Simulation summary

HfIrAl in F4̄3m, no. 216 by r²SCAN => V/N 19.3 Å³/atom
aluminium phosphide in P4₂/mnm, no. 136, biaxially strained by -3% in the (100) plane by GFN1-xTB (tight binding) => V/N 21.8 Å³/atom
MgIn₂GeN₄ in I4̄2m, no. 121 by TM => V/N 13.6 Å³/atom
epsilon-FeSi in P213, +3% biaxial strain in the (001) plane by GGA-PBEsol => V/N 11.1 Å³/atom
PdTe₂Se₃ in Pm, no. 6 by HSE06 => V/N 25.2 Å³/atom
Mg₃ZnO₄ in Pmmm, no. 47, at 12 GPa by r²SCAN+rVV10 => V/N 8.8 Å³/atom
Sc₂N in R3̄m, no. 166 by LDA => V/N 15.3 Å³/atom
Cr5S4 in I4/m by GGA-PBEsol (remark: not the ground state) => V/N 12.7 Å³/atom
LaCr₂Si₂C in P4/mmm, no. 123, uniaxial strain ∥ [001]: +0.5% by r²SCAN => V/N 14.5 Å³/atom
RhNiCuSi in F4̄3m, no. 216 by GGA-PBEsol => V/N 11.6 Å³/atom
Sr2CoAuN in P4/mmm by r²SCAN-L => V/N 20.8 Å³/atom
HfRh₂Zn in Fm3̄m, no. 225 by MS0 => V/N 14.8 Å³/atom
IrRh₃ in Pm3̄m, no. 221 by r²SCAN+rVV10 => V/N 13.7 Å³/atom
bismuth niobate in Cmc2₁, no. 36, uniaxial strain ∥ [010]: +0.75% by SevenNet-0 (machine-learned potential) => V/N 14.6 Å³/atom; vs expt.: unstrained BiNbO4 (P-1): volume 13.55 Å³/atom (diffraction)
Ca₃Zn₂Ga in P4/mmm, no. 123 by HISS => V/N 25.4 Å³/atom
YHfN₂ in R3̄m, no. 166 by r²SCAN+SOC => V/N 12.9 Å³/atom
K₂ZnGeCl₆ in R3, no. 146 by HISS => V/N 33.4 Å³/atom
Na₄PdPtH₄ in Cmmm, no. 65 by r²SCAN+SOC => V/N 14.1 Å³/atom
Mg₄S₂SeTe in Cm, no. 8 by HSE06 => V/N 20.4 Å³/atom
gold in Fm3̄m, no. 225, uniaxial strain ∥ [110]: +2% by GGA-PBEsol => V/N 17.1 Å³/atom; vs expt.: unstrained Au (Fm-3m): volume 16.88 Å³/atom (293 K, diffraction)
wurtzite InP in P63mc by AM05 => V/N 25.5 Å³/atom; vs expt.: InP (F-43m): volume 25.41 Å³/atom (diffraction)
Sc2InGaN4 in R-3m by PET-OMat-S+D3(BJ) (machine-learned potential) => V/N 11.2 Å³/atom
GaAlS2Se in Cm, +1.2% uniaxial strain along [010] by r²SCAN => V/N 23.2 Å³/atom
In₄NAs₂P in P3m1, no. 156 by GFN1-xTB (tight binding) => V/N 24.6 Å³/atom
zirconium(IV) sulfide in P2₁/m, no. 11 by HSE06 => V/N 20.3 Å³/atom
Al₅NP₃As in Imm2, no. 44 by PET-OMAD-S (machine-learned potential) => V/N 18.3 Å³/atom
Y₂TeSeF₂ in C2/m, no. 12, biaxially strained by +0.5% in the (010) plane by MACE-MPA-0 (machine-learned potential) => V/N 23.8 Å³/atom
Ba₂LaBiO₆ in C2/m, no. 12, uniaxial strain ∥ [010]: -3% by HSE12 => V/N 16.5 Å³/atom
La₂Pd₂SnAs in P6̄m2, no. 187, at 2 GPa by vdW-DF-cx => V/N 23.2 Å³/atom
ReSSe in C2/m, no. 12 by rVV10 => V/N 19.2 Å³/atom
Cd₂Hg₂S₃Se in Pmm2, no. 25 by PET-MAD-S 1.6 (machine-learned potential) => V/N 26.6 Å³/atom
Hf₂RhNi in P4/mmm, no. 123 by HISS => V/N 16.5 Å³/atom